Bi$_3$PtRhSb (space group Cm, No. 8) by DFT-r2SCAN → total magnetic moment per atom 0.00 Bohr magnetons per atom
CsN$_2$V (space group Cmce, No. 64) by r2SCAN+rVV10 → V/N 19.9 A^3/atom
Co$_2$Li$_3$O$_6$Ru (space group C2/m, No. 12) by r2SCAN+U (remark: the magnetic order is undecided) → maximum on-site magnetic moment 2.54 Bohr magnetons, magnetisation μ$_{0M}$ 0.00 T, min(E$_{non}$-FM) − E$_{FM}$ -31 meV per magnetic atom
CsAg2PS4 (space group I-42m) by r2SCAN+rVV10 → total magnetic moment per atom 0.00 Bohr magnetons per atom
Cl$_3$Y (space group P6$_3$/m, No. 176) by r2SCAN+rVV10 → E$_{form}$ -2.70 eV/atom [lab value: Cl3Y (C2/m): formation enthalpy = -975 kJ/mol]
CdGeK$_2$O$_4$ (space group I$\bar{4}$, No. 82) by DFT-r2SCAN → V/N 16.6 A^3/atom
Cd$_4$MnS$_5$ (space group R3m, No. 160) by DFT-r2SCAN → maximum on-site magnetic moment 4.22 Bohr magnetons, magnetisation μ$_{0M}$ 0.00 T, min(E$_{non}$-FM) − E$_{FM}$ -66 meV per magnetic atom
Cs2MgMnF6 (space group P4/mmm), transition: Néel by r2SCAN+U fit to orders → T_N^MF (total-energy mapping) 29 K, Weiss constant from a fit to ordered spin states -29 K, magnon band width W$_{mag}$ (fit to spin configurations) 3 meV, spin-wave velocity (total-energy mapping) 1.9 km s⁻¹
MoRu2Be20 (space group Fd-3m) by DFT-r2SCAN → calculated VBM–CBM gap 0.00 eV
Cr$_3$FeS$_6$ (space group I4$_1$/amd, No. 141) by DFT-r2SCAN → mass density 3.67 g/cm³, formation energy with respect to competing phases 11 meV atom⁻¹, cohesive energy (E$_{coh}$) 4.20 eV/atom
K3Cu2V3F22 (space group P-1) by r2SCAN+U+rVV10 → calculated VBM–CBM gap 0.82 eV
AuBr$_3$Rb (space group C2/m, No. 12), spin polarization neglected by r2SCAN+rVV10 → V/N 32.5 A^3/atom [lab value: AuBr3Rb (C2/m): volume = 33.93 Å³/atom (diffraction)]
CuLiO$_{12}$W$_4$ (space group Immm, No. 71) by DFT-r2SCAN → mass density 8.02 g/cm³, formation energy with respect to competing phases 57 meV atom⁻¹, cohesive energy (E$_{coh}$) 6.11 eV/atom, DOS at E$_F$ 0.18 per eV per atom
AsCrNi (space group P$\bar{6}$2m, No. 189) by r2SCAN+rVV10 → total magnetic moment per atom 1.05 Bohr magnetons per atom [lab value: saturation moment per atom = 0.3713 μB (powder, 4.2 K, SQUID magnetometry)]
AlCrO$_3$ (space group R3c, No. 161) by r2SCAN+rVV10 → maximum on-site magnetic moment 2.44 Bohr magnetons, magnetisation μ$_{0M}$ 0.77 T, min(E$_{non}$-FM) − E$_{FM}$ 7 meV per magnetic atom
BaCoO$_6$Si$_2$ (space group P$\bar{4}$2$_1$m, No. 113) by r2SCAN+U → E$_{form}$ -2.82 eV/atom
BeCu$_{12}$La (space group Fm$\bar{3}$c, No. 226) by r2SCAN+rVV10 → total magnetic moment per atom 0.00 Bohr magnetons per atom
RbSbZn (space group P6$_3$/mmc, No. 194) by r2SCAN+rVV10 → bulk modulus B$_0$ 30 GPa
LaO$_4$Ti$_2$ (space group Cmcm, No. 63) by DFT-r2SCAN → E$_{form}$ -3.18 eV/atom
CaF$_7$V (space group Imma, No. 74) by r2SCAN+rVV10 → V/N 16.2 A^3/atom
AuCa$_3$O$_6$Ru (space group R$\bar{3}$c, No. 167) by DFT-r2SCAN → maximum on-site magnetic moment 1.49 Bohr magnetons, magnetisation μ$_{0M}$ 0.00 T, min(E$_{non}$-FM) − E$_{FM}$ -23.3 meV per magnetic atom
I$_2$O$_2$Re (space group P4/mmm, No. 123) by r2SCAN+rVV10 → E$_{form}$ -0.94 eV/atom
CaMnO$_2$ (space group P4$_2$/mmc, No. 131) by r2SCAN+U → E$_{form}$ -2.61 eV/atom
Rb2MgSiS4 (space group I-4) by DFT-HSE06 → calculated VBM–CBM gap 4.65 eV
zinc-blende SZn by DFT-r2SCAN → total magnetic moment per atom 0.00 Bohr magnetons per atom
K2V2Br5F (space group Pmn21) by DFT-r2SCAN → mass density 3.55 g/cm³, formation energy with respect to competing phases 37 meV atom⁻¹, cohesive energy (E$_{coh}$) 3.66 eV/atom
LiSrBi (space group P63/mmc), start: r²SCAN by G0W0 from r2SCAN → minimum direct band gap E$_g$ (G0W0 on r2SCAN) 1.61 eV, E$_g$,dir − E$_g$ (G0W0 on r2SCAN) 0.01 eV
AgI (space group Fm-3m) by DFT-HSE06 → calculated VBM–CBM gap 1.74 eV [lab value: AgI (phase not stated): band gap = 2.8 eV (direct)]
O$_3$Re (space group Cmcm, No. 63) by DFT-PBE → total magnetic moment per atom 0.00 Bohr magnetons per atom
Sr2ZnPN (space group P63/mmc) by DFT-HSE06 → calculated smallest direct band-gap energy E$_g$,dir 1.76 eV
PSb$_3$Zr$_5$ (space group P6$_3$/mcm, No. 193) by DFT-r2SCAN → E$_{form}$ -1.01 eV/atom
MgSn2(BO3)2 (space group R-3) by r2SCAN+rVV10 → G 32 GPa, modulus of elasticity 75 GPa